First-principles data

When La at the Ca position (LaCa) in BaCaCuBiO₅ [No. 99] (1-in-4 replacement) is calculated with GGA-PBEsol, the unit-cell edge length a is 3.964 Å, the unit-cell parameter c is 8.685 Å, the average distance from the dopant site to its 8 nearest neighbors is 2.503 Å and the relative variation of the volume per atom is 0.872 %.
When S at the O position (SO) in NbO [No. 221] (1-in-12 replacement) is calculated with r²SCAN, the unit-cell edge length a is 4.275 Å, the average distance from the dopant site to its 4 nearest neighbors is 2.315 Å and the relative variation of the volume per atom is 4.117 %.
We ran r2SCAN+rVV10 on W at the Bi position (WBi) in Cu₂InBi₂Se₂O₄ [No. 139] (1-in-8 replacement) and found that its unit-cell edge length a is 3.825 Å, its unit-cell parameter c is 24.09 Å, its average distance from the dopant site to its 4 nearest neighbors is 1.880 Å and its relative variation of the volume per atom is -1.016 %.
We ran r²SCAN on ZrSi2-type HfSi₂ and found that its unit-cell edge length a is 3.656 Å, its b-axis lattice constant is 14.59 Å and its unit-cell parameter c is 3.642 Å. When HfSi2 (Cmcm) is measured, a = 3.677, b = 14.55, c = 3.649 Å (X-ray diffraction, on the paper's own axes).
We ran GGA-PBEsol on Mn at the Ti position (MnTi) in Ca₂TiIr₃ [No. 194] (1-in-6 replacement) and found that its unit-cell edge length a is 5.518 Å, its unit-cell parameter c is 8.015 Å, its average distance from the dopant site to its 6 nearest neighbors is 2.567 Å and its relative variation of the volume per atom is -0.547 %.
We ran r²SCAN on Ti substituting for Si in Co3Si [P63/mmc] (1 in 6) and found that its unit-cell edge length a is 4.918 Å, its unit-cell parameter c is 3.932 Å, its average distance from the dopant site to its 12 nearest neighbors is 2.477 Å and its relative variation of the volume per atom is 1.653 %.
We ran r²SCAN on W at the Hf position (WHf) in ScHf₂B₆ [No. 162] (1-in-12 replacement) and found that its unit-cell edge length a is 5.417 Å, its unit-cell parameter c is 3.470 Å, its average distance from the dopant site to its 12 nearest neighbors is 2.487 Å and its relative variation of the volume per atom is -1.089 %.
When Nb at the Rh position (NbRh) in RhCo₃ [No. 221] (1-in-8 replacement) is calculated with GGA-PBEsol, the unit-cell edge length a is 3.572 Å, the average distance from the dopant site to its 12 nearest neighbors is 2.548 Å and the relative variation of the volume per atom is 0.245 %.